{"formula": "trigonal W3VS2Se4Te2", "sg": "P3m1", "xc": "HSEsol", "net magnetic moment μ [μ_B/atom]": 0.09}
{"formula": "BaFePtP2", "sg": "F222", "case": "-4.5% uniaxial strain along [110]", "xc": "DFT (r2SCAN)", "net magnetic moment μ [μ_B/atom]": 0.00}
{"formula": "tetragonal Li2MnCl4", "sg": "I-42m", "case": "parallel (FM) spin order", "xc": "MS0", "net magnetic moment μ [μ_B/atom]": 0.71}
{"formula": "B19 TiAu", "sg": "Pmma", "case": "at p = 10 GPa", "xc": "LDA+SOC", "remark": "doubtful", "net magnetic moment μ [μ_B/atom]": 0.19}
{"formula": "rhombohedral BaVBr6", "sg": "R-3", "xc": "DFT (PBEsol)", "net magnetic moment μ [μ_B/atom]": 0.12}
{"formula": "tetragonal HfFeIr2", "sg": "P4/mmm", "xc": "DFT (PBEsol)", "net magnetic moment μ [μ_B/atom]": 0.46}
{"formula": "tetragonal TaMn2Ga", "sg": "P4/mmm", "xc": "SCAN", "net magnetic moment μ [μ_B/atom]": 0.66}
{"formula": "Tl2Co2Ga2O9", "sg": "Pbam", "xc": "PBE+U", "net magnetic moment μ [μ_B/atom]": 0.01}
{"formula": "cubic TaRuPd4", "sg": "F-43m", "xc": "DFT (r2SCAN)", "net magnetic moment μ [μ_B/atom]": 0.25}
{"formula": "ScNi4Co", "sg": "F-43m", "xc": "DFT (PBEsol)", "net magnetic moment μ [μ_B/atom]": 0.50}
{"formula": "Mn2CoNi3", "sg": "Cmmm", "xc": "SOGGA", "net magnetic moment μ [μ_B/atom]": 1.35}
{"formula": "trigonal VMo3S7Se", "sg": "P3m1", "case": "at the lattice parameters of TaMo3S7Se", "xc": "r2SCAN+D3(BJ)", "net magnetic moment μ [μ_B/atom]": 0.08}
{"formula": "CoPt3", "sg": "Pm-3m", "case": "+1% uniaxial strain along [001], other dimensions held", "xc": "LDA (VWN)", "net magnetic moment μ [μ_B/atom]": 0.69, "observed": "unstrained Co0.25Pt0.75 (Pm-3m): saturation moment per atom = 0.61 μB"}
{"formula": "Fe7InCN", "sg": "P4/nmm", "xc": "DFT (PBEsol)", "net magnetic moment μ [μ_B/atom]": 1.04}
{"formula": "CrPt12Zn3", "sg": "P4/mmm", "case": "-1.5% biaxial strain in the (001) plane", "xc": "HLE17", "net magnetic moment μ [μ_B/atom]": 0.25}
{"formula": "orthorhombic Y2TiFe3Ge4", "sg": "C222", "xc": "vdW-DF2", "net magnetic moment μ [μ_B/atom]": 0.36}
{"formula": "orthorhombic NiAg", "sg": "Pmma", "case": "ferromagnetically ordered", "xc": "TM", "net magnetic moment μ [μ_B/atom]": 0.16}
{"formula": "rock-salt PuSb", "xc": "mBEEF", "net magnetic moment μ [μ_B/atom]": 2.51, "observed": "saturation moment per atom = 0.34 μB (single crystal, 5 K, SQUID magnetization)"}
{"formula": "tetragonal Fe2NiAl3", "sg": "P4/mmm", "xc": "HLE17", "net magnetic moment μ [μ_B/atom]": 0.60}
{"formula": "calcite-type NiCO3", "case": "uniaxial [1-100] strain of +2%, laterally clamped", "xc": "DFT (PBEsol)", "remark": "not the ground state", "net magnetic moment μ [μ_B/atom]": 0.40}
{"formula": "orthorhombic Na2FeBr4", "sg": "Cmmm", "case": "moments aligned ↑↑↓", "xc": "hybrid DFT (HSE06)", "net magnetic moment μ [μ_B/atom]": 0.19}
{"formula": "tetragonal NpOSe", "sg": "P4/nmm", "case": "+1.6% [100] uniaxial strain", "xc": "DFT (r2SCAN)", "remark": "doubtful: the cells may be in different spin or electronic states, so their differences needn't come from the stated change", "net magnetic moment μ [μ_B/atom]": 1.00}
{"formula": "tetragonal Lu2IrCo", "sg": "P4/mmm", "case": "at p = 10 GPa", "xc": "MS-PBEl", "net magnetic moment μ [μ_B/atom]": 0.16}
{"formula": "SrMnBi2", "sg": "I-4m2", "case": "at 3 GPa", "xc": "hybrid DFT (HSE06)", "net magnetic moment μ [μ_B/atom]": 0.00}